Computed values

## Pt2AuSn4 (R-3m)
PBEsol results
formation energy: -0.5 eV/atom

## monoclinic Cr<sub>2</sub>Al<sub>9</sub> (P2<sub>1</sub>/c, No. 14)
SevenNet-0 (machine-learned potential) results
formation energy: -0.1 eV/atom

## rhombohedral In<sub>2</sub>BiSe (R-3m, No. 166)
MACE-MPA-0 (machine-learned potential) results
formation energy: -0.2 eV/atom

## hexagonal Co<sub>2</sub>Ge
LAK results
remark: doubtful: it includes the strain energy of another functional's geometry
formation energy: 0.3 eV/atom

## orthorhombic Cs<sub>2</sub>Ru<sub>4</sub>As<sub>3</sub>P (Amm2, No. 38)
LAK results
remark: doubtful: it includes the strain energy of another functional's geometry
formation energy: -0.6 eV/atom

## Ni5Al6 (Immm)
MACE-MPA-0 (machine-learned potential) results
formation energy: -0.6 eV/atom

## trigonal SnPb<sub>3</sub>STe<sub>3</sub> (P3m1, No. 156)
r²SCAN results
formation energy: -0.3 eV/atom

## trigonal InGa<sub>3</sub>B<sub>4</sub>Se<sub>8</sub> (P3m1, No. 156)
MACE-MPA-0+D3(BJ) (machine-learned potential) results
formation energy: -0.2 eV/atom

## tetragonal Cs<sub>2</sub>Lu<sub>2</sub>Bi<sub>2</sub>S (I4/mmm, No. 139)
SOGGA results
remark: doubtful: it includes the strain energy of another functional's geometry
formation energy: -1.0 eV/atom

## cubic Ir<sub>4</sub>N (Pm-3m, No. 221)
LDA results
formation energy: 0.7 eV/atom

## BiTe (P63/mmc)
optB86b-vdW results
remark: doubtful: it includes the strain energy of another functional's geometry
formation energy: 0.0 eV/atom
experiment: BiTe (P-3m1): formation enthalpy = -34 kJ/mol (298 K, EMF of concentration cells)

## SnPtS2Te2 (Imm2)
PET-OMAD-S (machine-learned potential) results
formation energy: -0.3 eV/atom